Calculations on Zn2MgO3 [P63mc] (at p = 12 GPa) with DFT-PBEsol yield a volume of 11.0 Å³ per atom. Calculations on CoRu [R-3m] with PET-OMat-S (machine-learned potential) yield a volume of 12.4 Å³ per atom. Calculations on ThSb2 (thorium diantimonide) [P4/nmm] ((110) in-plane biaxial strain of +1.5%) with DFT (r2SCAN) yield a volume of 30.5 Å³ per atom. In experiments on unstrained ThSb2 (P4/nmm), the volume is 28.97 Å³/atom (diffraction). With PET-OMat-S (machine-learned potential), we obtain for TaHfC2 [R-3m] a volume of 11.8 Å³ per atom. Calculations on Al2SbAs [P-4m2] with DFT (LDA) yield a volume of 25.6 Å³ per atom. With DFT-PBEsol, we obtain for VTi3O6 [R3] (+1.5% uniaxial strain parallel to [11-20]) a volume of 10.1 Å³ per atom. With DFT-PBEsol, we obtain for CrC [Fm-3m] a volume of 8.2 Å³ per atom. With DFT (r2SCAN), we obtain for alpha-cristobalite silica a volume of 14.3 Å³ per atom. As measured, SiO2 (P41212) has a volume of 14.11 Å³/atom (10 K, diffraction).